compound & space group & system & method & remark & result & observed \\
\hline
thortveitite-type Mg2As2O7 & C2/m & - & DFT-HSE06 & - & calculated smallest direct gap 4.858 eV & - \\
spinel cadmium indate & Fd-3m & - & DFT-PBE & - & volume 14.5 Å³/atom & volume 13.75 Å³/atom (diffraction) \\
NbWSSe3 & P3m1 & point defect Ta_W, 1 of 4 replaced & r²SCAN+D3(BJ) & - & substitution energy -0.91 eV & - \\
C3Si3N8 & Pm & - & PBE+D4 & - & calculated widest gap near the Fermi level 2.324 eV; calculated gap between filled and empty levels 2.324 eV & - \\
NiCuIn & P3m1 & (11-20) facet, 6.3 Å slab & DFT-PBE & - & surface energy 1.05 J/m2 & - \\
Ta & Im-3m & (001) surface, 11.5 Å film & AM05 & doubtful: it includes the strain energy of another functional's geometry & surface energy 2.81 J/m2 & Ta (bcc, Im-3m): mean surface energy 2.8 J/m² \\
Ta3Nb2C5 & Immm & (010) facet, 8.9 Å slab & DFT-PBEsol & - & surface energy 1.75 J/m2 & - \\
HgCdSTe & R3m & (11-20) facet, 6.7 Å slab & DFT-r2SCAN & - & electron affinity 4.00 eV & - \\
Al6Te3Se2S & - & freestanding sheet & DFT-PBEsol & - & calculated band gap 1.30 eV & - \\
α-stannous oxide & - & point defect Sb_Sn, 1 of 16 replaced & PBE+D3(BJ) & - & lattice constant a 3.827 Å; lattice constant c 4.673 Å; mean distance from the doped site to its 4 nearest neighbours 2.123 Å; change in volume per atom -1.958 % & - \\
Pt6GaBi & P4/mmm & Zn substituting for Ga, 1 in 4 & DFT-PBE & - & substitution energy 0.12 eV & - \\
KTl2Bi & Fm-3m & (110) surface, 11.5 Å film & DFT-PBE & - & mean distance to the nearest neighbour 3.427 Å; distance between the film's outermost nuclei 9.536 Å; shortest distance between two atoms 3.314 Å & - \\
CdZn4S5 & R3m & (11-20) facet, 5.8 Å slab & DFT-r2SCAN & doubtful: it includes the strain energy of another functional's geometry & surface energy 0.53 J/m2 & - \\
hcp copper & - & - & PET-OMat-S (machine-learned potential) & - & volume 11.8 Å³/atom & Cu (Fm-3m): volume 11.50 Å³/atom (diffraction) \\
zirconium mononitride & - & (10-10)-cut slab, approx. thickness 8 Å, Ta instead of the outermost Zr & DFT (LDA) & - & density of states within about 0.2 eV of the Fermi level 0.356 states/eV per atom & - \\
CoNiAs2 & P-3m1 & - & DFT-PBEsol & - & density of states within about 0.2 eV of the Fermi level 0.685 states/eV per atom; mean Fermi velocity 4.442 10⁵ m/s & - \\
β-tin & - & point defect Al_Sn, Al doping level: 12.5% & WC & - & density of states within about 0.4 eV of the Fermi level 0.501 states/eV per atom & - \\
YSc4AlGaN7 & Cm & - & DFT-r2SCAN & doubtful: this method may have relaxed the cell to another structure than the given one & energy of mixing from YSc4Al2N7 and YSc4Ga2N7 in the Cm structure -3.020 meV/atom & - \\
MgAg & P3m1 & neutral point defect V_Mg (site 6 of 6), supercell of 48 atoms & DFT-PBE & doubtful & density of states within about 0.4 eV of the Fermi level 0.279 states/eV per atom & - \\
Pb4CdSTe4 & R3m & (11-20) facet, 6.6 Å slab & DFT-r2SCAN & - & mean distance to the nearest neighbour 2.854 Å; distance between the film's outermost nuclei 4.672 Å; shortest distance between two atoms 2.643 Å & - \\
Ca2PbF6 & P-3m1 & - & DFT-PBE & - & hole mass (harmonic mean over directions) 4.865 m_e; shear modulus (Hill average) 28.99 GPa; Young's modulus (Hill average) 76.69 GPa; elastic constant C11 104.4 GPa; elastic constant C12 53.13 GPa & - \\
Zr2Ni & I4/mcm & - & DFT-r2SCAN & - & density of states within about 0.4 eV of the Fermi level 0.948 states/eV per atom & - \\
Nb4ZnAg2Al6Si3 & Pmm2 & - & DFT-PBEsol & doubtful: the cell and its end members may not have kept one structure & energy of mixing from Nb4Zn3Al6Si3 and Nb4Ag3Al6Si3 in the Pmm2 structure -25.13 meV/atom & - \\
Pb6S5Se & P-3m1 & (10-10) facet, 11.1 Å slab & DFT-PBEsol & doubtful: it includes the strain energy of another functional's geometry & surface energy 0.47 J/m2 & - \\